C7H7BrO2 (P21): calculated and measured properties

Volume. Calculations give 10.19 Å³/atom with r2SCAN+rVV10. Measurements give 10.61 Å³/atom (100 K, diffraction).